Co(NH3)6(SeCN)Cl2 (C2/m): theory against experiment

Volume: calculated: r2SCAN+rVV10 9.43 Å³/atom | expt.: 9.90 Å³/atom (293 K, diffraction)